r2SCAN meta-GGA predicts that cadmium selenate [F-43m, No. 216] (pressurized to 1.5 GPa) has a unit-cell edge length a of 8.630 Å, a mass density of 2.639 g/cm3, an average nearest-neighbor distance of 1.709 Å and an average distance from the Se site to its 4 nearest neighbors of 1.629 Å. DFT (PBEsol) predicts that zirconium tantalum silicide (ZrTa3Si4) [Pmm2, No. 25] (pressurized to 6 GPa) has a unit-cell edge length a of 3.579 Å, a b-axis length of 7.503 Å, a unit cell dimension c of 4.582 Å, a mass density of 10.07 g/cm3, an average nearest-neighbor distance of 2.582 Å and a shortest bond length from Ta to its first coordination sphere of 2.563 Å. rVV10 predicts that CrMo3S4Se4 [P3m1, No. 156] (+1.6% strain applied along the [11-20] axis) has a unit-cell edge length a of 3.262 Å, a unit cell dimension c of 25.32 Å, a mass density of 5.525 g/cm3, an average nearest-neighbor distance of 2.461 Å, a shortest bond length from Mo to its first coordination sphere of 2.432 Å and a longest center-to-vertex distance in the Mo coordination polyhedron of 2.566 Å. r2SCAN meta-GGA predicts that tantalum tungsten nitride (Ta3W3N4) [P4mm, No. 99] (+2.25% strain applied along the [001] axis) has a unit-cell edge length a of 3.016 Å, a unit cell dimension c of 13.02 Å, a mass density of 16.13 g/cm3, an average nearest-neighbor distance of 2.189 Å, a shortest bond length from W to its first coordination sphere of 2.168 Å and a longest center-to-vertex distance in the W coordination polyhedron of 2.333 Å. DFT (PBE) gives Hf3Si3N8 [R3, No. 146] a unit-cell edge length a of 9.251 Å, a unit cell dimension c of 6.713 Å, a mass density of 7.327 g/cm3 and an average nearest-neighbor distance of 1.808 Å. r2SCAN meta-GGA gives RbAg4In6 intermetallic [P-6m2, No. 187] a unit-cell edge length a of 8.207 Å, a unit cell dimension c of 4.580 Å, a mass density of 7.494 g/cm3, an average nearest-neighbor distance of 2.973 Å, a shortest bond length from In to its first coordination sphere of 2.878 Å and a longest center-to-vertex distance in the In coordination polyhedron of 3.660 Å. DFT (PBEsol) gives AlB5N6 [R3, No. 146] a unit-cell edge length a of 4.592 Å, a unit cell dimension c of 12.97 Å, a mass density of 3.471 g/cm3, an average nearest-neighbor distance of 1.590 Å, a shortest bond length from B to its first coordination sphere of 1.540 Å and a longest center-to-vertex distance in the B coordination polyhedron of 1.678 Å. DFT (PBE) gives AgYOS [I-4m2, No. 119] a unit-cell edge length a of 5.222 Å, a unit cell dimension c of 10.76 Å, a mass density of 5.540 g/cm3 and an average nearest-neighbor distance of 2.490 Å. DFT (PBE) predicts that RuAl2 intermetallic [I4/mmm, No. 139] (pressurized to 4 GPa) has a unit-cell edge length a of 3.127 Å, a unit cell dimension c of 8.402 Å, a mass density of 6.268 g/cm3, an average nearest-neighbor distance of 2.587 Å, a shortest bond length from Al to its first coordination sphere of 2.587 Å and a longest center-to-vertex distance in the Al coordination polyhedron of 3.127 Å. Experimentally, RuAl2 (Fddd) at ambient pressure has a density of 6.206 g/cm³ (X-ray). DFT (PBE) predicts that sodium manganese antimonide (NaMnSb4) [Pnma, No. 62] has a unit-cell edge length a of 10.31 Å, a b-axis length of 4.095 Å and a unit cell dimension c of 16.01 Å. DFT (PBE) gives ScMn4Al8 intermetallic [I4/mmm, No. 139] a unit-cell edge length a of 8.733 Å and a unit cell dimension c of 4.992 Å. In the lab, it shows a = 8.773, c = 5.063 Å (diffraction). DFT (PBE) gives LT-PtTiGe a unit-cell edge length a of 5.986 Å, a mass density of 9.774 g/cm3 and an average nearest-neighbor distance of 2.592 Å. As measured, PtTiGe (F-43m) has a = 5.935 Å (powder, diffraction). DFT (PBEsol) gives a two-dimensional (2D) nanosheet of arsenic trisulfide (uniaxial strain ε_yy = -2%, y in-plane and ⊥ shortest lattice vector) a unit-cell edge length a of 4.211 Å, a b-axis length of 11.16 Å, an average nearest-neighbor distance of 2.268 Å, a vertical distance between the top and bottom atoms of 2.639 Å, a shortest bond length from S to its first coordination sphere of 2.259 Å and a longest center-to-vertex distance in the S coordination polyhedron of 2.300 Å. r2SCAN meta-GGA gives indium aluminum arsenide (In2AlAs3) [I-4m2, No. 119] a unit-cell edge length a of 4.213 Å, a unit cell dimension c of 17.89 Å, a mass density of 5.036 g/cm3, an average nearest-neighbor distance of 2.556 Å, a shortest bond length from Al to its first coordination sphere of 2.489 Å and a longest center-to-vertex distance in the Al coordination polyhedron of 2.489 Å. DFT (PBEsol) predicts that palladium nickel silicide (PdNiSi2) [P4mm, No. 99] (pressurized to 1.5 GPa) has a unit-cell edge length a of 3.210 Å, a unit cell dimension c of 4.890 Å, a mass density of 7.295 g/cm3, an average nearest-neighbor distance of 2.356 Å, a shortest bond length from Ni to its first coordination sphere of 2.306 Å and a longest center-to-vertex distance in the Ni coordination polyhedron of 2.775 Å. DFT (PBE) predicts that sinoite (disilicon dinitride oxide) (+2% strain applied along the [100] axis) has a unit-cell edge length a of 9.145 Å, a b-axis length of 5.511 Å, a unit cell dimension c of 4.882 Å, a mass density of 2.705 g/cm3, an average nearest-neighbor distance of 1.684 Å and a shortest bond length from Si to its first coordination sphere of 1.650 Å. As measured, Si2N2O (Cmc21) has a = 8.843, b = 5.473, c = 4.835 Å (on the paper's own axes). As measured, unstrained Si2N2O (orthorhombic, Cmc21) has a density of 2.81 g/cm³ (theoretical density). DFT (PBEsol) gives GaAl2P2As [Imm2] a unit-cell edge length a of 3.915 Å, a b-axis length of 11.73 Å, a unit cell dimension c of 5.525 Å, a mass density of 3.410 g/cm3, an average nearest-neighbor distance of 2.377 Å and a shortest bond length from P to its first coordination sphere of 2.363 Å. DFT (PBEsol) predicts that PdPtSe2S2 [P2_1/c, No. 14] (+1.6% isotropic strain within the (001) plane) has a unit-cell edge length a of 5.760 Å, a b-axis length of 8.126 Å, a unit cell dimension c of 5.511 Å, a mass density of 6.741 g/cm3, an average nearest-neighbor distance of 2.292 Å and a shortest bond length from Pd to its first coordination sphere of 2.349 Å. PBE+U predicts that Ca2V3Ag2O10 [I4/mmm] has a unit-cell edge length a of 3.799 Å and a unit cell dimension c of 27.83 Å. r2SCAN meta-GGA gives GeSi2 [Imm2] a unit-cell edge length a of 3.897 Å, a b-axis length of 11.68 Å, a unit cell dimension c of 5.506 Å, a mass density of 3.412 g/cm3 and an average nearest-neighbor distance of 2.369 Å. DFT (PBEsol) predicts that NiHgAl4 intermetallic [R-3m, No. 166] (-1% isotropic strain within the (0001) plane) has a unit-cell edge length a of 4.096 Å, a unit cell dimension c of 21.33 Å, a mass density of 5.904 g/cm3, an average nearest-neighbor distance of 2.431 Å, a shortest bond length from Hg to its first coordination sphere of 2.663 Å and a longest center-to-vertex distance in the Hg coordination polyhedron of 2.859 Å. r2SCAN+D3(BJ) gives trigonal selenium [P3_221, No. 154] (pressurized to 6 GPa) a unit-cell edge length a of 3.861 Å, a unit cell dimension c of 5.109 Å, a mass density of 5.965 g/cm3, an average nearest-neighbor distance of 2.414 Å, a shortest bond length from Se to its first coordination sphere of 2.414 Å and a longest center-to-vertex distance in the Se coordination polyhedron of 2.414 Å. Measurements on Se (grey, hexagonal (A8), P3121) at ambient pressure find a = 4.364, c = 4.959 Å (293 K). Measurements on Se (hexagonal-rhombohedral, gray, P3121) at ambient pressure find a density of 4.8 g/cm³. DFT (PBEsol) gives barium chloride [Pnma, No. 62] (-3.6% isotropic strain within the (001) plane) a unit-cell edge length a of 7.482 Å, a b-axis length of 4.507 Å, a unit cell dimension c of 9.637 Å, a mass density of 4.256 g/cm3, an average nearest-neighbor distance of 3.055 Å and a shortest bond length from Ba to its first coordination sphere of 3.019 Å. Experimentally, BaCl2 (Pnma) has a = 7.878, b = 4.736, c = 9.436 Å (polycrystal, 295 K, X-ray diffraction, on the paper's own axes). Experimentally, unstrained BaCl2 (Pnma) has a density of 3.9 g/cm³ (given as relative density). PBE+U gives Ni12Eu2As4P3 [P-6, No. 174] a unit-cell edge length a of 9.317 Å and a unit cell dimension c of 3.812 Å. DFT (PBEsol) gives λ-Ta2O5 [Pbam] (at 10 GPa) a unit-cell edge length a of 6.135 Å, a b-axis length of 7.197 Å, a unit cell dimension c of 3.721 Å, a mass density of 8.933 g/cm3 and an average nearest-neighbor distance of 1.934 Å. As measured, Ta2O5 (rhombic) at ambient pressure has a density of 8.2 g/cm³. r2SCAN meta-GGA predicts that Ga6P5As [P3m1, No. 156] has a unit-cell edge length a of 3.867 Å, a unit cell dimension c of 19.14 Å, a mass density of 4.343 g/cm3, an average nearest-neighbor distance of 2.370 Å, a shortest bond length from Ga to its first coordination sphere of 2.364 Å and a longest center-to-vertex distance in the Ga coordination polyhedron of 2.453 Å. DFT (PBE) predicts that MgCd2Zn3O6 [C222] has a unit-cell edge length a of 4.800 Å, a b-axis length of 14.34 Å, a unit cell dimension c of 4.796 Å, a mass density of 5.444 g/cm3, an average nearest-neighbor distance of 2.041 Å and a shortest bond length from Mg to its first coordination sphere of 1.995 Å. DFT (PBEsol) predicts that sodium lithium fluoride (NaLi2F3) [Immm, No. 71] has a unit-cell edge length a of 2.946 Å, a b-axis length of 4.355 Å, a unit cell dimension c of 8.995 Å, a mass density of 2.701 g/cm3, an average nearest-neighbor distance of 2.020 Å and a shortest bond length from Na to its first coordination sphere of 2.177 Å. DFT (PBEsol) predicts that B2 AuMg has a unit-cell edge length a of 3.256 Å, a mass density of 10.64 g/cm3, an average nearest-neighbor distance of 2.820 Å, a shortest bond length from Au to its first coordination sphere of 2.820 Å and a longest center-to-vertex distance in the Au coordination polyhedron of 2.820 Å. As measured, it has a = 3.26 Å (CsCl type). DFT (PBE) predicts that KNaPbN2 [P-4m2] (+0.75% uniaxial strain along [110]) has a unit-cell edge length a of 4.115 Å, a unit cell dimension c of 6.430 Å, a mass density of 4.533 g/cm3, an average nearest-neighbor distance of 2.469 Å, a shortest bond length from Pb to its first coordination sphere of 2.358 Å and a longest center-to-vertex distance in the Pb coordination polyhedron of 2.358 Å. DFT (PBEsol) gives NiAs2O4 [P4_2/mbc, No. 135] a unit-cell edge length a of 8.156 Å, a unit cell dimension c of 5.660 Å, a mass density of 4.807 g/cm3 and an average nearest-neighbor distance of 1.831 Å. Measurements on NiAs2O4 (P42/mbc) find a = 8.24, c = 5.63 Å (PbPb2O4 type). DFT (PBEsol) predicts that ordered PtSi0.25Ge0.75 [Pm, No. 6] (-0.5% isotropic strain within the (010) plane) has a unit-cell edge length a of 5.680 Å, a b-axis length of 3.693 Å, a unit cell dimension c of 6.027 Å, a mass density of 13.48 g/cm3, an average nearest-neighbor distance of 2.462 Å and a shortest bond length from Si to its first coordination sphere of 2.398 Å.